Formula	Space group	System	Functional	Remark	Result	experimental value
PbCd₅S₂Se₄	Cm	+0.75% [010] uniaxial strain	r2SCAN meta-GGA	-	lattice parameter a 18.73 angstrom; unit-cell parameter b 4.339 angstrom; cell parameter along the c axis 8.778 angstrom; density 5.445 g cm⁻³; average nearest-neighbor distance ⟨dNN⟩ 2.622 angstrom; d_min(Cd–first shell) 2.528 angstrom	-
Ta₅B₂Si	I4/mcm	cell parameters taken from V₅B₂Si	LAK	-	electronic DOS in a window of about ±0.4 eV centered on the Fermi energy 0.293 states/eV per atom	-
NbWSe₄	P3̄m1	-	rev-vdW-DF2	-	volume 21.3 Å³ per atom	-
cubic BaSnO3	Pm-3m	-	SCAN	-	theoretical Eg (direct) 1.949 eV	smallest direct gap 3.1 eV (cubic perovskite, single crystal, optical transmission)
MgH₂MoO₅	P1̄	+1% [001] uniaxial strain	MACE-MPA-0+D3(BJ) (machine-learned potential)	-	strain energy 0.356 meV atom⁻¹; uniaxial stress (tension positive) 0.918 GPa	-
InAlO₃	P6₃/mmc	cell parameters taken from InGaO₃	DFT (PBE)	-	C33 230.5 GPa; C44 97.45 GPa; Voigt-Reuss-Hill Poisson ratio ν_VRH 0.258; longitudinal sound velocity vl (polycrystalline) 6.764 km s⁻¹; transverse wave speed cT in a polycrystalline solid 3.866 km s⁻¹; elastic Debye temperature θD 558.4 K	-
L12 lanthanum tristannide	Pm3̄m	-	DFT (PBE)	doubtful	electronic DOS in a window of about ±0.2 eV centered on the Fermi energy 0.619 states/eV per atom	-
ordered MnIrSn₀.₅Si₀.₅	Pmn2₁	(001)-plane biaxial strain: +2%	DFT (PBE)	-	lattice parameter a 4.145 angstrom; unit-cell parameter b 6.280 angstrom; cell parameter along the c axis 7.437 angstrom; density 11.00 g cm⁻³; average nearest-neighbor distance ⟨dNN⟩ 2.513 angstrom; d_min(Sn–first shell) 2.589 angstrom	-
CoNi₃Ge₂Si₂	Pm	-	DFT (PBE)	-	volume 12.9 Å³ per atom	-
GeBi₂SeTe₃	Imm2	-	DFT (PBE)	-	heat of formation -0.12 eV per atom	-
PdSn	Pnma	-2% biaxial strain in the (100) plane	r2SCAN meta-GGA	-	electronic DOS in a window of about ±0.2 eV centered on the Fermi energy 0.232 states/eV per atom; average of the two in-plane principal stresses (tension taken as positive) -2.156 GPa	-
wurtzite MgTe	P63mc	-	MS2	-	theoretical band gap Eg 3.17 eV	band gap 3.49 eV (β, wurtzite, direct)
Fe3CoB4	Pm	-	PET-OMat-S (machine-learned potential)	-	min. optical phonon freq. at Γ (imag. as negative) 195.9 cm^-1	-
CuIn₂Al₃O₈	Cm	(001)-plane biaxial strain: +1.6%	DFT-LDA	doubtful	electronic DOS in a window of about ±0.4 eV centered on the Fermi energy 0.106 states/eV per atom	-
ordered InAl₀.₅Ga₀.₅O₃	R3	(0001)-plane biaxial strain: -1%	DFT (PBE)	-	electron band mass 0.22 m_0	-
orthorhombic silicon disulfide	Ibam	at p = 8 GPa	r2SCAN meta-GGA	-	electron band mass 0.50 m_0	-
A-lanthanum oxide	-	(0001)-plane biaxial strain: -0.8%	r2SCAN meta-GGA	-	volume 16.3 Å³ per atom	unstrained La2O3 (Ia-3): volume 18.62 Å³/atom (diffraction)
Pt5S7Se3	P3m1	P3m1 order with 30% unlike pairs	rev-vdW-DF2	-	volume 18.8 Å³ per atom	-
t-zirconia	-	uniaxial ε_[110] = +3%, ε⊥ = 0	PBE0@PBE	-	theoretical band gap Eg 6.49 eV	unstrained ZrO2 (tetragonal, P42/nmc): band gap 5.8 eV
Ca3Mn2O7	Cmc21	+1.5% uniaxial strain along [001]	DFT-LDA	-	largest atomic spin magnetic moment 2.814 μB	-
PbSiO3	R32	-	HSE06 hybrid DFT	-	theoretical band gap Eg 1.70 eV	-
SnSi₂	Fm3̄m	-	GFN1-xTB (tight binding)	-	relative total energy (C2/m phase taken as zero) 772.7 meV atom⁻¹	-
SnSi4C5	R3m	-0.75% biaxial strain in the (10-10) plane	GFN1-xTB (tight binding)	-	directionally averaged hole effective mass (harmonic mean) 1.197 m_0; strain energy 1.782 meV atom⁻¹; average of the two in-plane principal stresses (tension taken as positive) -3.312 GPa	-
TiSiC₂	P3m1	-1% [0001] uniaxial strain	DFT (PBE)	-	strain energy 1.110 meV atom⁻¹; uniaxial stress (tension positive) -3.007 GPa	-
Hf3ScTi4Si8	Pm	+1.6% biaxial strain in the (001) plane	DFT (PBE)	-	electronic DOS in a window of about ±0.4 eV centered on the Fermi energy 0.417 states/eV per atom	-
ordered In₀.₅Ga₀.₅S₀.₅Se₀.₅	R3m	+3% [112̄0] uniaxial strain	PBE+D3(BJ)	-	volume 25.6 Å³ per atom	-
LiBO2	P21/c	-	BLYP	doubtful: it includes the strain energy of another functional's geometry	heat of formation -2.53 eV per atom	formation enthalpy -1032.2 kJ/mol (298.15 K)
Ca₂TiGeO₆	P4/mmm	-	DFT (PBEsol)	-	theoretical Eg (direct) 2.467 eV	-
TiNbS₄	P6̄m2	-	GFN1-xTB (tight binding)	-	volume 16.4 Å³ per atom	-
PbSiBr₆	C2	cell parameters taken from PbSiCl₆	revPBE+D3(BJ)	-	theoretical Eg (direct) 1.897 eV	-
FeCSe₃	R3̄c	-	r2SCAN meta-GGA	-	magnetic moment per atom 0.38 μ_B/atom	-
TaNbP2	Cm	-	DFT (PBE)	doubtful: it includes the strain energy of another functional's geometry	heat of formation -1.00 eV per atom	-